Computed values

At the r2SCAN level, Ca2CuRhO6 (P21/c) shows a Cu local moment of 0.88 μB and a Rh local moment of 1.05 μB.

According to HSE06, NdSBr (P2₁/c) (remark: 4f levels left out) has a calculated minimum direct band gap of 3.56 eV.

At the r2SCAN level, CoPt₉Cu₂ (P4/mmm) shows a number of 3d electrons per cobalt atom in filled states of 7.5, a Co 3d-band center vs. EF (occupied states) of -2.92 eV, a number of 5d electrons per platinum atom in filled states of 9.0, a Pt 5d-band center vs. EF (occupied states) of -3.52 eV, a number of 3d electrons per copper atom in filled states of 9.7 and a Cu 3d-band center vs. EF (occupied states) of -2.32 eV.

At the r2SCAN level, HfZrAsP (P6̄m2) (remark: metallic, and in good metals electrons carry most of the heat) shows an electronic thermal conductivity LσT at room temperature (Wiedemann–Franz) of 28 W/m·K, a Pugh's ductility index (B/G) of 1.66, a longitudinal wave speed cL of 5.55 km s⁻¹, a transverse elastic wave velocity vt of 3.21 km s⁻¹, a mean acoustic wave velocity of 3.57 km s⁻¹, a Debye temperature of 397 K and a glass limit of κ_lat of 0.93 W/m·K.

Experimentally, Eu3Ga5 (Amm2) has a volume of 24.16 Å³/atom (diffraction). At the r2SCAN level, Eu₃Ga₅ (Cmcm) shows a V/N of 23.3 Å^3/atom.

According to r2SCAN, tungsten monohydride (P6₃/mmc) has a number of 5d electrons per tungsten atom in filled states of 5.1, a W 5d-band center vs. EF (occupied states) of -2.77 eV, a number of 1s electrons per hydrogen atom in filled states of 1.0 and a H 1s-band center vs. EF (occupied states) of -8.18 eV.

At the r2SCAN+rVV10 level, C₈H₅FO₄ (P2₁/m) shows an E_f of -0.60 eV/atom.

At the r2SCAN+U level, V(PO₄)(OH) (P1̄) shows a V/N of 10.6 Å^3/atom.

At the r2SCAN level, SrPd₄Te₂ (P4₂/mnm) shows an interband part of Im ε(ω) at a photon energy of 0.5 eV of 16, an interband part of Im ε(ω) at a photon energy of 0.75 eV of 20, an interband part of Im ε(ω) at a photon energy of 1 eV of 23, an interband part of Im ε(ω) at a photon energy of 1.25 eV of 21, an interband part of Im ε(ω) at a photon energy of 1.5 eV of 15 and an interband part of Im ε(ω) at a photon energy of 2 eV of 17.

According to r2SCAN, KNa₂ZnF₅ (Immm) has a V/N of 13.7 Å^3/atom.

According to r2SCAN with spin–orbit coupling, RbKAgAs (P2₁/m) has a bandgap (r2SCAN, SOC included) of 1.48 eV.

According to r2SCAN, CeAu2Ge2 (C2/m) has an average atomic basin volume of cerium from Bader analysis of 21.7 Å³, an average atomic basin volume of gold from Bader analysis of 22.5 Å³ and an average atomic basin volume of germanium from Bader analysis of 18.3 Å³.

According to r2SCAN, Ag₅Hg₄P₈Cl₅ (C2/m) has a number of 4d electrons per silver atom in filled states of 9.8, a band center ε_4d − E_VBM of occupied Ag states of -3.17 eV, a number of 5d electrons per mercury atom in filled states of 9.9, a band center ε_5d − E_VBM of occupied Hg states of -6.81 eV, a number of 3p electrons per phosphorus atom in filled states of 3.6 and a number of 3p electrons per chlorine atom in filled states of 5.7.

According to r2SCAN+rVV10, Ba₅In₄Bi₅ (P4nc) has a Ba 5d PDOS at EF (states/eV/Ba atom) of 0.31, an In 5s PDOS at EF (states/eV/In atom) of 0.076, an In 5p PDOS at EF (states/eV/In atom) of 0.24, a Bi 6s PDOS at EF (states/eV/Bi atom) of 0.013 and a Bi 6p PDOS at EF (states/eV/Bi atom) of 1.06.

At the r2SCAN level, Ca₂Mg₃Zn₄ (C2/m) shows an average atomic basin volume of calcium from Bader analysis of 15.8 Å³, an average atomic basin volume of magnesium from Bader analysis of 11.0 Å³ and an average atomic basin volume of zinc from Bader analysis of 33.3 Å³.

At the r2SCAN+rVV10 level, SrCaMgAsP (Cmc21) shows an incompressibility of 48 GPa.

According to r2SCAN+U, CuCoV₂O₇ (P1) has an average spin moment per Cu atom including induced moments of 1 μB and an average spin moment per Co atom including induced moments of 3 μB.

At the r2SCAN level, MgFeGe (Pnma) shows a Vzz at the Mg nucleus of 0.76 ×10²¹ V/m², a (Vxx − Vyy)/Vzz at the Mg site of 0.78, a magnitude of the Mg quadrupole coupling constant of 3.68 MHz, a highest zero-field quadrupole resonance frequency of the Mg nuclei of 1.01 MHz, a Vzz at the Fe nucleus of -3.39 ×10²¹ V/m² and a (Vxx − Vyy)/Vzz at the Fe site of 0.60.

At the r2SCAN level, MgZrIr (Pnma) shows a L* of 76, an a* of 0.00, a b* coordinate in CIELAB colour space of 3 and a metric chroma C*ab of 3.

At the r2SCAN level, V₃Rh₃Ir₂ (Immm) shows a V/N of 13.8 Å^3/atom.

According to r2SCAN, Sr2Pd6CuGe (C2/m) has an interband part of Im ε(ω) at a photon energy of 3 eV of 10 and an interband part of Im ε(ω) at a photon energy of 5 eV of 4.0.

According to r2SCAN, Cs₃EuSb₂O₆ (P3̄m1) has a net magnetization of 0.50 Bohr magnetons per atom.

According to r2SCAN, LaAuInGa₂ (Imm2) has a volume-normalised absorption cross-section of a small spherical particle in water over 400–700 nm of 13 μm²/μm³ and a volume-normalised absorption cross-section of a small spherical particle in water over 700–1350 nm of 4.1 μm²/μm³.

At the r2SCAN level, LaHfB₄ (P6/mmm) shows a dNN(B–B) of 1.85 Å, a shortest Hf–B bond length of 2.51 Å and a shortest La–B bond length of 2.93 Å.